Computed values

WC run on Ag-Cu-In compound AgCu₂In (F4̄3m), at 2 GPa finished: volume = 15.1 Å³/atom
DFT (PBEsol) run on defect chalcopyrite HgAl2Se4 (I-4), at 2 GPa finished: volume = 24.1 Å³/atom [observed: HgAl2Se4 (I-4) at ambient pressure: volume 24.99 Å³/atom (diffraction)]
DFT (PBEsol) run on ordered Ga₀.₇₅Al₀.₂₅N (P3m1), +0.5% biaxial strain in the (10-10) plane finished: volume = 11.2 Å³/atom
PET-MAD-S 1.6 (machine-learned potential) run on fluorite-type CoSi₂ finished: volume = 12.5 Å³/atom [observed: volume 12.87 Å³/atom (diffraction)]
DFT (PBE) run on H₂SnMoO₆ (R3̄) finished: volume = 9.1 Å³/atom
r2SCAN meta-GGA run on CuF (P63mc) finished: volume = 11.3 Å³/atom
DFT (PBE) run on hexagonal Mg₂Ni, at 20 GPa finished: volume = 14.0 Å³/atom [observed: Mg2Ni (P6222) at ambient pressure: volume 17.25 Å³/atom (diffraction)]
Tersoff (force field) run on Ge (Ia3̄) finished: volume = 21.0 Å³/atom [observed: Ge (Fd-3m): volume 22.64 Å³/atom (298 K, diffraction)]
r2SCAN meta-GGA run on TlIn2 (P6/mmm) finished: volume = 28.3 Å³/atom
DFT (PBE) run on Mn-Fe-Pd-Ni compound MnFePdNi₅ (Amm2), -1.2% uniaxial strain along [010] finished: volume = 11.9 Å³/atom
DFT (PBEsol) run on wolframite-type MgWO4 (P2/c), -1% biaxial strain in the (010) plane finished: volume = 10.8 Å³/atom [observed: unstrained MgWO4 (P2/c): volume 11.00 Å³/atom (diffraction)]
DFT (PBEsol) run on Mo4FeSe8 (F-43m) finished: volume = 19.9 Å³/atom
r2SCAN meta-GGA run on hafnium tungsten oxide (HfWO₄) (Cmmm), -1% uniaxial strain along [001] finished: volume = 11.9 Å³/atom
SevenNet-0 (machine-learned potential) run on Al₃P₂As (P3m1) finished: volume = 21.6 Å³/atom
DFT (PBEsol) run on barium lead tin oxide (Ba₂PbSnO₆) (P4/mmm) finished: volume = 14.9 Å³/atom
rigid-ion Morse (force field) run on TiSi₂O₆ (C2/c) finished: volume = 11.5 Å³/atom
SevenNet-0 (machine-learned potential) run on hafnium tungsten nitride (HfWN₂) (P6̄m2), +1.2% biaxial strain in the (0001) plane finished: volume = 10.5 Å³/atom
DFT (PBE) run on magnesium tin hafnium oxide (Mg₂Sn₂HfO₈) (C2/m) finished: volume = 13.0 Å³/atom
MACE-MPA-0 (machine-learned potential) run on ZrGeSi₂O₈ (P3) finished: volume = 19.0 Å³/atom
rSCAN run on MgSiN₂ (R3m), -1.5% biaxial strain in the (0001) plane finished: volume = 10.5 Å³/atom
PET-MAD-S 1.6 (machine-learned potential) run on InGa2P3 (Imm2), +2% biaxial strain in the (001) plane finished: volume = 22.4 Å³/atom
PET-OMat-S (machine-learned potential) run on vanadium titanium silicide (VTi₃Si₄) (Pmmm) finished: volume = 14.2 Å³/atom
DFT (PBEsol) run on niobium vanadium nitride (Nb₃V₂N₅) (R3̄m) finished: volume = 9.7 Å³/atom
EAM (force field) run on Mg7Ta (Fm-3m), +2% uniaxial strain along [001] finished: volume = 22.0 Å³/atom
MACE-MPA-0 (machine-learned potential) run on Bi₂TeO₆ (Cmce) finished: volume = 14.2 Å³/atom
DFT (PBEsol) run on TiW (P21/m), +1.5% biaxial strain in the (001) plane finished: volume = 15.9 Å³/atom
GFN1-xTB (tight binding) run on zirconium tungsten selenide (ZrWSe₄) (Pc) (remark: doubtful: it relaxed to a cell whose proportions differ from the given one's by over 8%) finished: volume = 21.3 Å³/atom
PET-OMat-S (machine-learned potential) run on thortveitite-type In₂Si₂O₇ finished: volume = 12.4 Å³/atom [observed: volume 11.89 Å³/atom (300 K, diffraction)]
DFT (PBEsol) run on La-Zn compound LaZn₂ (Imma) finished: volume = 21.1 Å³/atom [observed: volume 23.00 Å³/atom (diffraction)]
PET-MAD-S 1.6 (machine-learned potential) run on 4H-ZnS finished: volume = 19.6 Å³/atom [observed: volume 19.81 Å³/atom (4-layer polytype, diffraction)]
PET-OMat-S (machine-learned potential) run on lead osmium arsenide (PbOsAs₂) (R3m), at 4 GPa finished: volume = 25.2 Å³/atom
PET-OMAD-S (machine-learned potential) run on Cs6OCl4 (R-3c) finished: volume = 37.3 Å³/atom [observed: volume 38.18 Å³/atom (diffraction)]